First-principles data

| formula | space group | system | lab value | functional | remark | computed lowest direct bandgap [eV] |
|---|---|---|---|---|---|---|
| IrS$_{2}$ | Pnma | structure relaxed at the r²SCAN level | optical gap 0.9 eV (298 K) | PBE0 | - | 1.87 |
| zircon LuVO$_{4}$ | - | - | band gap 3.76 eV (optical absorption) | optB88-vdW | - | 2.86 |
| chalcopyrite ZnGeAs$_{2}$ | I-42d | structure relaxed at the r²SCAN level | band gap 1.15 eV | HSE06 | - | 1.04 |
| SbTeI | C2/m | - | - | HSEsol | - | 1.64 |
| weissbergite (TlSbS2) | P-1 | on the r2SCAN+rVV10 structure | smallest direct gap 1.69 eV (300 K, reflectivity) | G0W0@HSE06 | - | 2.30 |
| LiV$_{3}$O$_{8}$ | P2$_{1}$/m | - | - | PBE0 | - | 4.16 |
| LiF | Fm-3m | - | band gap 13.7 eV (single crystal, optical absorption) | HSEsol | - | 11.71 |
| rocksalt NaF | Fm-3m | - | band gap 11.5 eV | B3LYP | - | 8.65 |
| FeGa3 | P42/mnm | on the r2SCAN structure | - | HSE06 with spin-orbit coupling | - | 1.50 |
| Tl$_{2}$CdSnSe$_{4}$ | I-42m | - | band gap 1.32 eV (300 K, optical absorption) | HSE06, corrected for spin-orbit coupling | - | 1.07 |
| AlVTe$_{2}$O$_{8}$ | P2$_{1}$/c | - | band gap 2.9 eV (UV-vis diffuse reflectance) | r2SCAN+D4 | - | 3.00 |
| KAg$_{2}$PS$_{4}$ | I-42m | - | - | HSEsol | - | 2.79 |
| Nd$_{4}$InSbS$_{9}$ | P4$_{3}$2$_{1}$2 | structure relaxed at the r²SCAN level | - | r2SCAN0 | 4f levels left out | 4.07 |
| LiNO3 | R-3c, No. 167 | - | - | r2SCANh | - | 5.17 |
| Ba3NiTa2O9 | P-3m1 | - | - | r2SCAN+D3 | - | 3.17 |
| Cs3Bi2I6Cl3 | P-3m1 | on the r2SCAN+rVV10 structure | band gap 2.07 eV | HISS | - | 2.89 |
| NaCl-type NdN | - | - | - | r2SCAN0 | 4f levels left out | 1.54 |
| SrZrO$_{3}$ | Pnma | - | - | PBE+D3 | - | 3.81 |
| Ba$_{2}$SmInTe$_{5}$ | Cmc2$_{1}$ | - | - | r2SCAN, corrected for spin-orbit coupling | 4f levels left out | 0.84 |
| La2Ti2O7 | P21 | - | band gap 3.8 eV (monoclinic perovskite) | rVV10 | - | 2.85 |
| α-SnS | - | - | smallest direct gap 1.3 eV (orthorhombic, approximate) | RPBE | - | 1.60 |
| AuTeI | P21/c | - | optical gap 0.9 eV (approximate value, spectral reflectance) | r2SCANh | - | 1.63 |
| α-SrSiO$_{3}$ | - | - | - | r2SCAN0 | - | 7.61 |
| defect chalcopyrite ZnGa$_{2}$S$_{4}$ | - | - | - | LDA | - | 2.34 |
| portlandite Ca(OH)$_{2}$ | - | - | - | HSE06 | - | 5.88 |
| cubic double perovskite Ba$_{2}$MgWO$_{6}$ | - | structure relaxed at the r²SCAN level | - | QSGW | - | 5.92 |
| ScAlO3 perovskite | Pnma | - | - | PBE+D3 | - | 4.84 |
| CsGdZnTe$_{3}$ | Cmcm | - | band gap 2.13 eV (single crystal, single-crystal optical absorption) | optB86b-vdW | - | 0.89 |
| Ruddlesden–Popper Sr3Ti2O7 | I4/mmm | - | - | HSE06 | - | 3.76 |
| alpha-Mg$_{3}$Sb$_{2}$ | - | - | - | r2SCAN-L | - | 1.64 |
| LiSrBO$_{3}$ | P2$_{1}$/c | structure relaxed at the r²SCAN level | - | DD-RSH-CAM with spin-orbit coupling | - | 8.81 |
| PdSe | P4$_{2}$/mbc | - | - | r2SCAN0 | - | 1.74 |